{"compound": "ordered Hg0.5Zn0.5S(11-20) surface", "space_group": "P3m1, #156", "system": "7.9 Å thin film", "method": "PBEsol", "electron affinity χ [eV]": 4.4}
{"compound": "LiSbSe2(010) surface", "space_group": "P21/m, #11", "system": "14.4 Å thin film", "method": "PBE", "electron affinity χ [eV]": 4.5}
{"compound": "NbVO5(010) surface", "space_group": "Cm, #8", "system": "9.2 Å thin film", "method": "PBE", "electron affinity χ [eV]": 4.8}
{"compound": "KCl (potassium chloride)", "system": "(110)-oriented surface, 8.8 Å thin film", "method": "rSCAN", "electron affinity χ [eV]": 1.1, "expt.": "KCl (Fm-3m): electron affinity = 0.6 eV (published photoelectric threshold minus luminescence-excitation gap)"}
{"compound": "MgC2 (magnesium acetylide)", "space_group": "I4/mmm, #139", "system": "(001)-oriented surface, 14.1 Å thin film", "method": "PBE", "electron affinity χ [eV]": 4.5}
{"compound": "MgIn2TiN4(11-20) surface", "space_group": "P-6m2, #187", "system": "5.3 Å thin film", "method": "PBE", "electron affinity χ [eV]": 4.2}
{"compound": "InS (indium monosulfide)", "space_group": "P-6m2, #187", "system": "sheet, 3-layer slab", "method": "LDA", "electron affinity χ [eV]": 5.0}
{"compound": "WSSe", "space_group": "P-3m1, #164", "system": "sheet, 2-layer slab", "method": "r²SCAN", "electron affinity χ [eV]": 3.4}
{"compound": "Ga2AlAs3(11-20) surface", "space_group": "P3m1, #156", "system": "8.1 Å thin film", "method": "HSE06@PBE", "electron affinity χ [eV]": 3.8}
{"compound": "SnGeSi(11-20) surface", "space_group": "P3m1, #156", "system": "H-passivated thin film, t = 6.2 Å", "method": "PBEsol", "electron affinity χ [eV]": 3.4}
{"compound": "Cd3SSeTe(11-20) surface", "space_group": "P3m1, #156", "system": "6.6 Å thin film", "method": "PBE", "electron affinity χ [eV]": 4.1}
{"compound": "ordered Cs0.5Rb0.5Cl0.5I0.5(11-20) surface", "space_group": "R3m, #160", "system": "10.2 Å thin film", "method": "PBEsol", "electron affinity χ [eV]": 1.6}